r2SCAN meta-GGA predicts that SnSSe [No. 5] (I212121 order) has a calculated E_g of 2.01 eV. As measured, SnSSe (alloy, P-3m1) has a band gap of 1.59 eV (nanostructure, diffuse reflectance).